First-principles data

[r²SCAN+rVV10] SnCd4Mg10Te16 (#44): ρ = 4.49 g/cc, cohesive energy = 2.95 eV atom⁻¹
[DFT (r2SCAN)] L12 CuPd3: average volume per atom = 14.1 Å^3/atom
[r²SCAN+rVV10] Ge5O(AsO4)6 (R-3), (11-20) surface, atoms: as cut: semilocal ionization energy = 10.68 eV, electron affinity E_ea calculated with a semilocal XC functional = 7.06 eV
[r²SCAN+rVV10] Zr2KRb2I7 (#15): theoretical E_g = 0.73 eV
[r²SCAN+rVV10] Sr4Bi3 (I-43d): net magnetization = 0.00 μB per atom
[DFT (r2SCAN)] penroseite (NiSe2): net magnetization = 0.00 μB per atom
[DFT (r2SCAN)] Zn3Sn2O7 (Cmc21): incompressibility = 184 GPa
[DFT (r2SCAN)] Bi2GaRh4Mn2 (#63) (remark: the magnetic order is undecided): net magnetization = 1.01 μB per atom
[RPBE] Al20Ga3Nb5Sc2 (#65), (010) facet, slab: large: E_ads(H) from RPBE = 0.11 eV, E_ads(N) from RPBE = -1.01 eV, DFT-RPBE ΔΔE_ads(H − N) = 1.12 eV
[DFT (r2SCAN)] Ti7Zr3Sc6N16 (#166), spin-unpolarized: heat of formation = -2.02 eV atom⁻¹
[DFT (r2SCAN)] Ca9As2S6 (#162): average volume per atom = 25.9 Å^3/atom
[r²SCAN+U with independent particles and r²SCAN+U's gap, where absorption reaches 1 per μm] TiFe8O14 (#146), gap: own, wavelength: 589, thickness: 500 (remark: by direct transitions alone, 0.18 eV above the indirect gap): threshold energy hν for an absorption coefficient of 1 per micron = 2.47 eV
[hybrid DFT (HSE06)] diopside (CaMgSi2O6) (C2/c): theoretical E_g = 7.01 eV
[r²SCAN+U] Fe8MoO28P7 (#1): ρ = 3.98 g/cc, ΔE vs. competing phases = 32 meV/atom
[DFT (r2SCAN)] GaZn7Co24N6 (#166): G = 100 GPa, tensile modulus = 259 GPa
[DFT (r2SCAN)] AlY2Si2 (#71): average volume per atom = 20.4 Å^3/atom [lab value: volume = 20.17 Å³/atom (diffraction)]